DFT results

| formula | space group | case | theory | remark | result | lab value |
|---|---|---|---|---|---|---|
| Ti2Co2Si | Immm | - | r2SCAN meta-GGA | - | calculated density 6.12 g/cc; energy above the lowest-energy combination of other phases 165 meV atom⁻¹; E_coh 5.16 eV atom⁻¹; density of states at the Fermi energy 1.14 per eV per atom | - |
| 2H-BaCoO3 | P6_3/mmc | double counting: following, kelvin: 600 | PBEsol+DMFT at 600 K | - | share of the density of states projected onto magnetic ions at the poorer edge of that gap 0.0 % | - |
| NaMn2CuP2 | P4/nmm | - | r2SCAN meta-GGA | - | formation energy -0.53 eV atom⁻¹ | - |
| tetragonal KN3 | - | - | G₀W₀@r2SCAN | - | computed difference between the direct and fundamental G0W0 band gaps without excitonic effects 0.00 eV | - |
| ZrI2 | Pnma | - | HSE06 hybrid DFT | - | computed min. direct gap 0.73 eV | ZrI2 (α (β-MoTe2 type), P21/m): band gap 0.1 eV (approximate, electrical) |
| PtI2 | R-3 | - | r2SCAN+D4 | - | formation energy -0.14 eV atom⁻¹ | PtI2 (phase not stated): formation enthalpy -16.7 kJ/mol (298 K) |
| cubic ZnIn2S4 | Fd-3m | - | r2SCANh | - | computed VBM–CBM gap 2.53 eV | band gap 2.4 eV (spinel, 80 K, photoluminescence and resonant Raman) |
| ZnSn(BO3)2 | R-3 | - | HSE06 hybrid DFT | - | V/N 9.7 Å³/atom | - |
| Si2I5 | P-1 | - | r2SCAN+D4 | - | lattice energy (E_latt) 140.1 kJ mol⁻¹ | - |
| CuAl2-type FeGe2 | - | - | GGA-PBEsol | - | formation energy -0.15 eV atom⁻¹ | - |
| AgBI4 | P-42c | - | r2SCAN+rVV10 | - | calculated density 4.79 g/cc; E_coh 2.67 eV atom⁻¹ | - |
| CoMnS2 | R3m | - | r2SCAN+rVV10 | - | largest atomic magnetic moment 3.99 Bohr magnetons; saturation magnetisation μ_0M_s 0.00 T; energy of the lowest non-ferromagnetic order relative to the ferromagnetic state -250 meV per magnetic atom | - |
| Mo2CoB2 | Immm | - | r2SCAN meta-GGA | - | modulus of rigidity (G) 211 GPa; Young's modulus 521 GPa | - |
| HgCl2 | Pnma | - | HSE06 hybrid DFT | - | computed VBM–CBM gap 4.17 eV | band gap 4.4 eV |
| Rb2Pb2S3 | I2_13 | - | GGA-PBE | - | V/N 39.0 Å³/atom | - |
| Lu2Au2In | P4_2/mnm | - | r2SCAN meta-GGA | - | formation energy -0.87 eV atom⁻¹ | - |
| AgN2Cl2 | Pnma | - | GGA-PBEsol | - | V/N 27.0 Å³/atom | - |
| ScTaO4 | I4_1/a | - | GGA-PBE | - | calculated density 7.17 g/cc; energy above the lowest-energy combination of other phases 72 meV atom⁻¹; E_coh 7.24 eV atom⁻¹ | - |
| GeHCl2F | P2_1/c | - | r2SCAN+D4 | - | lattice energy (E_latt) 46.6 kJ mol⁻¹ | - |
| Ba4Mo13O14N7 | P4/mmm | no spin | r2SCAN meta-GGA | - | modulus of rigidity (G) 132 GPa; Young's modulus 333 GPa | - |
| Li2GeTeO6 | R3 | - | r2SCANh | - | computed VBM–CBM gap 5.20 eV | band gap 4.65 eV (powder, diffuse reflectance) |
| CsCr2F6 | C2/m | - | r2SCAN+U | the magnetic order is undecided | largest atomic magnetic moment 3.10 Bohr magnetons; saturation magnetisation μ_0M_s 0.56 T; energy of the lowest non-ferromagnetic order relative to the ferromagnetic state 1 meV per magnetic atom | - |
| ferroelectric LiTaO3 | R3c | - | r2SCAN meta-GGA | - | incompressibility 133 GPa | bulk modulus 126.36 GPa (trigonal, 298 K, Hill average of measured adiabatic single-crystal elastic constants) |
| BiI3-type VBr3 | - | - | r2SCAN+rVV10 | - | calculated density 4.42 g/cc; energy above the lowest-energy combination of other phases -49 meV atom⁻¹; E_coh 3.51 eV atom⁻¹ | density 4.2 g/cm³ (BiI3 type, 298 K, pycnometer), cohesive energy 3.36 eV per atom (heats of formation) |